Computed values

## BaAlBO3F2 [P-62c], uniaxial [0001] strain of -0.75%
r2SCAN results
lattice constant a: 4.894 Å
lattice constant c: 9.276 Å
density: 4.506 g/cm³
mean distance to the nearest neighbour: 1.728 Å
shortest distance from O to its first shell of neighbours: 1.374 Å
longest distance from O to its first shell of neighbours: 1.374 Å
observed: unstrained BaAlBO3F2 (P-62c): a = 4.888, c = 9.403 Å (single crystal, 296 K, single-crystal X-ray diffraction)

## ordered Hf0.4Zr0.6N [R-3m], uniaxial [1-100] strain of +2.4%
PBEsol results
lattice constant a: 3.251 Å
lattice constant c: 39.06 Å
density: 9.911 g/cm³
mean distance to the nearest neighbour: 2.249 Å
shortest distance from N to its first shell of neighbours: 2.232 Å
longest distance from N to its first shell of neighbours: 2.323 Å

## ordered Cd0.8Hg0.2S [Imm2]
PBEsol results
lattice constant a: 4.129 Å
lattice constant b: 20.63 Å
lattice constant c: 5.830 Å
density: 5.422 g/cm³
mean distance to the nearest neighbour: 2.524 Å
shortest distance from S to its first shell of neighbours: 2.520 Å
observed: Cd0.8Hg0.2S (phase not stated): density 5.492 g/cm³ (orthorhombic, X-ray density from lattice parameters)

## InGa4As5 [I-4]
PBEsol results
lattice constant a: 9.081 Å
lattice constant c: 5.749 Å
density: 5.382 g/cm³
mean distance to the nearest neighbour: 2.471 Å

## YScAlInN4 [Cm], +1.2% uniaxial strain along [001]
r2SCAN results
lattice constant a: 10.58 Å
lattice constant b: 3.160 Å
lattice constant c: 5.853 Å
density: 5.657 g/cm³
mean distance to the nearest neighbour: 2.129 Å
shortest distance from Al to its first shell of neighbours: 1.923 Å

## Bi2FeAlO6 [P4/mmm], under 8 GPa pressure
PBE results
lattice constant a: 3.756 Å
lattice constant c: 7.589 Å
density: 9.254 g/cm³
mean distance to the nearest neighbour: 2.032 Å
mean distance from the Fe site to its 6 nearest neighbours: 1.893 Å

## SrYIr4C4 [F222], under 6 GPa pressure
PBEsol results
lattice constant a: 6.389 Å
lattice constant b: 9.237 Å
lattice constant c: 9.284 Å
density: 12.04 g/cm³
mean distance to the nearest neighbour: 2.147 Å
shortest distance from Ir to its first shell of neighbours: 1.960 Å

## spinel ZnCr2Se4, uniaxial [111] strain of -2.4%
PBE results
lattice constant a: 10.55 Å
density: 5.487 g/cm³
mean distance to the nearest neighbour: 2.488 Å
shortest distance from Cr to its first shell of neighbours: 2.532 Å
longest distance from Cr to its first shell of neighbours: 2.539 Å
mean transverse strain: 0.700 %
observed: unstrained ZnCr2Se4 (spinel, Fd-3m): a = 10.44 Å, density 5.55 g/cm³ (X-ray)

## ScAlO3 [R3c], uniaxial [11-20] strain of +1.2%
PBE results
lattice constant a: 5.109 Å
lattice constant c: 13.29 Å
density: 3.945 g/cm³
mean distance to the nearest neighbour: 1.930 Å
shortest distance from Al to its first shell of neighbours: 1.888 Å
longest distance from Al to its first shell of neighbours: 2.008 Å
observed: unstrained ScAlO3 (perovskite, Pnma): density 4.28 g/cm³

## BaCdBiF [P4/nmm], +2% uniaxial strain along [001]
PBE results
lattice constant a: 4.685 Å
lattice constant c: 10.18 Å
density: 7.104 g/cm³
mean distance to the nearest neighbour: 2.881 Å
shortest distance from Cd to its first shell of neighbours: 3.037 Å
longest distance from Cd to its first shell of neighbours: 3.313 Å

## Rb2NiV2O7 [P2_12_12]
PBE+U results
lattice constant a: 8.569 Å
lattice constant b: 8.788 Å
lattice constant c: 5.947 Å

## PdNi2 [P6_3/mmc]
PBEsol results
lattice constant a: 4.129 Å
lattice constant c: 4.937 Å
density: 10.20 g/cm³
mean distance to the nearest neighbour: 2.412 Å
shortest distance from Pd to its first shell of neighbours: 2.384 Å
longest distance from Pd to its first shell of neighbours: 2.684 Å

## β-Mn2V2O7 [C2/m]
PBE+U results
lattice constant a: 6.541 Å
lattice constant b: 8.980 Å
lattice constant c: 5.100 Å
β of the conventional cell: 102.1 °
observed: a = 6.713, b = 8.725, c = 4.969 Å (beta, monoclinic, diffraction, on the paper's own axes)

## B2 LaMg [Pm-3m]
PBEsol results
lattice constant a: 3.905 Å
density: 4.550 g/cm³
mean distance to the nearest neighbour: 3.382 Å
observed: a = 3.973 Å (CsCl type)

## AgCu3Ni2Sn2 [Amm2], under 16 GPa pressure
PBE results
lattice constant a: 4.270 Å
lattice constant b: 5.490 Å
lattice constant c: 9.114 Å
density: 10.15 g/cm³
mean distance to the nearest neighbour: 2.566 Å
shortest distance from Cu to its first shell of neighbours: 2.520 Å

## Zr3NbC4 [R-3m], (0001)-plane biaxial strain: -1%
PBEsol results
lattice constant a: 3.227 Å
lattice constant c: 32.17 Å
density: 7.118 g/cm³
mean distance to the nearest neighbour: 2.282 Å
shortest distance from Nb to its first shell of neighbours: 2.244 Å
longest distance from Nb to its first shell of neighbours: 2.244 Å

## ordered InTe0.25Se0.25S0.5, freestanding sheet, in-plane uniaxial ε = +2%, ⊥ shortest lattice translation
r2SCAN results
lattice constant a: 4.019 Å
lattice constant b: 7.092 Å
mean distance to the nearest neighbour: 2.598 Å
height between the outermost atoms: 5.552 Å
shortest distance from Te to its first shell of neighbours: 2.814 Å
longest distance from Te to its first shell of neighbours: 2.835 Å

## In3GaAl2N6 [P3m1], uniaxial [11-20] strain of +1.6%
PBE results
lattice constant a: 3.363 Å
lattice constant c: 16.46 Å
density: 5.628 g/cm³
mean distance to the nearest neighbour: 1.997 Å
shortest distance from Ga to its first shell of neighbours: 1.952 Å
longest distance from Ga to its first shell of neighbours: 2.046 Å

## SrSnF4 [R-3m]
PBEsol results
lattice constant a: 4.094 Å
lattice constant c: 19.92 Å
density: 4.864 g/cm³
mean distance to the nearest neighbour: 2.496 Å

## ScAl3O6 [P-3m1], (0001)-plane biaxial strain: -2%
PBEsol results
lattice constant a: 3.054 Å
lattice constant c: 11.75 Å
density: 3.885 g/cm³
mean distance to the nearest neighbour: 1.882 Å
shortest distance from Al to its first shell of neighbours: 1.763 Å
longest distance from Al to its first shell of neighbours: 1.994 Å

## IrCu [R-3m]
PBEsol results
lattice constant a: 2.660 Å
lattice constant c: 12.72 Å
density: 16.35 g/cm³
mean distance to the nearest neighbour: 2.617 Å

## TlGaSe2, freestanding sheet
PBEsol results
lattice constant a: 3.902 Å
mean distance to the nearest neighbour: 2.575 Å
height between the outermost atoms: 5.147 Å

## ordered Ga0.75Al0.25As [P3m1], uniaxial [0001] strain of +0.75%
PBEsol results
lattice constant a: 4.006 Å
lattice constant c: 13.30 Å
density: 4.813 g/cm³
mean distance to the nearest neighbour: 2.462 Å
shortest distance from Al to its first shell of neighbours: 2.458 Å
longest distance from Al to its first shell of neighbours: 2.482 Å

## Sr3VP3 [Cmce]
PBE results
lattice constant a: 18.46 Å
lattice constant b: 6.507 Å
lattice constant c: 12.43 Å

## TiSiO4 [Cmmm]
PBE results
lattice constant a: 6.296 Å
lattice constant b: 6.360 Å
lattice constant c: 2.805 Å
density: 4.138 g/cm³
mean distance to the nearest neighbour: 1.840 Å

## SrZrO3 [Imma]
PBE results
lattice constant a: 5.857 Å
lattice constant b: 8.224 Å
lattice constant c: 5.865 Å
density: 5.334 g/cm³
mean distance to the nearest neighbour: 2.188 Å
shortest distance from Zr to its first shell of neighbours: 2.103 Å
observed: SrZrO3 (Pnma): density 5.48 g/cm³

## SnSiGe2 [P3m1], at 3 GPa
PBE results
lattice constant a: 4.085 Å
lattice constant c: 6.789 Å
density: 4.944 g/cm³
mean distance to the nearest neighbour: 2.457 Å
shortest distance from Sn to its first shell of neighbours: 2.571 Å
longest distance from Sn to its first shell of neighbours: 2.644 Å

## Sc2PCl3 [P4/mmm], uniaxial [110] strain of -1.5%
PBEsol results
lattice constant a: 5.133 Å
lattice constant c: 4.939 Å
density: 2.901 g/cm³
mean distance to the nearest neighbour: 2.502 Å
shortest distance from Cl to its first shell of neighbours: 2.470 Å
longest distance from Cl to its first shell of neighbours: 2.566 Å

## monoclinic NbTe2
PBE+D3(BJ) results
lattice constant a: 14.39 Å
lattice constant b: 3.605 Å
lattice constant c: 9.205 Å
density: 7.697 g/cm³
mean distance to the nearest neighbour: 2.740 Å
β of the conventional cell: 109.4 °
observed: a = 19.39, b = 3.642, c = 9.375 Å (distorted 1T (1T') monoclinic, 300 K, X-ray diffraction, on the paper's own axes), density 7.6 g/cm³

## LiSbTe2 [P-3m1], uniaxial [0001] strain of -3%
PBEsol results
lattice constant a: 4.297 Å
lattice constant c: 6.760 Å
density: 5.897 g/cm³
mean distance to the nearest neighbour: 2.971 Å
shortest distance from Sb to its first shell of neighbours: 3.069 Å
longest distance from Sb to its first shell of neighbours: 3.069 Å

## LiCuCrF6 [P4_2nm]
PBE+U results
lattice constant a: 4.662 Å
lattice constant c: 9.366 Å

## GaBNAs [P3m1]
rev-vdW-DF2 results
lattice constant a: 3.178 Å
lattice constant c: 19.70 Å
density: 4.901 g/cm³
mean distance to the nearest neighbour: 1.952 Å